Simulation summary

When the MgZrPd2 (1 1 0) surface in Fm-3m, #225 (film 4.6 angstroms in thickness) is calculated with DFT-r2SCAN, the surface energy per unit area is 1.39 J m⁻².
When the RhSn4 (0 0 1) surface in I41/acd, #142 (film 11.6 angstroms in thickness) is calculated with vdW-DF3-opt2, the DOS within ~0.2 eV of EF is 0.468 states/eV per atom.
We ran DFT-r2SCAN on the cerium niobate (0 1 0) surface in C2/c, #15 (film 5.6 angstroms in thickness) and found that its IP is 4.19 eV.
When a (110)-oriented film of LaCu2SnSb (~9 Å thick ({100} of the parent tetragonal lattice), outermost Cu replaced by Ag) is calculated with BLYP (remark: doubtful), the DOS within ~0.2 eV of EF is 0.421 states/eV per atom.
We ran r2SCAN+D3(BJ)-ATM on the Sc2Zn2O5 (10-10) surface in P-3m1, #164 (film 11.0 angstroms in thickness) and found that its surface energy per unit area is 1.50 J m⁻².
When CoPt3 in R-3m, #166 is calculated with DFT-HSE06, the DOS within ~0.2 eV of EF is 0.480 states/eV per atom, the spin polarisation of the electronic states near the Fermi level is 10.20 % and the largest single-site spin moment (m_max) is 2.345 μ_B. As measured, CoPt3 (Pm-3m) has an ordered moment of 1.64 μB (for Co, polarized neutron diffraction).
When tin on the indium site (site 1 of 2) in InGaAs2 in I-42m, #121 (sublattice concentration 1/8) is calculated with DFT-HSE06 (remark: doubtful: it includes the strain energy of another functional's geometry), the substitution energy E_sub is 1.30 eV.
When the In5N3P2 (11-20) surface in R3m, #160 (film 3.7 angstroms in thickness) is calculated with DFT-HSE06 (remark: doubtful: it includes the strain energy of another functional's geometry), the surface energy per unit area is 0.52 J m⁻².
We ran DFT-HSE06 on a neutral Sr-on-Pt antisite (4-fold site) in Sr2Pt3PdSi4 in P-4m2 (30-atom cell, from the pure elements) (remark: doubtful: it includes the strain energy of another functional's geometry) and found that its formation energy is 3.45 eV.
We ran DFT-PBEsol on LiCrSe2 in R-3m and found that its atomic volume is 17.8 A^3/atom.
When the CaSc2Zn9 (1 0 0) surface in C2/m, #12 (film 8.5 angstroms in thickness) is calculated with DFT-PBEsol, the workfunction is 3.96 eV.
When a neutral missing phosphorus atom (next to 3 Al and 1 Ga) in GaAl7P8 in P-42m, #111 (64-atom supercell, referenced to the pure elements) is calculated with DFT-PBEsol, the formation energy is 4.00 eV.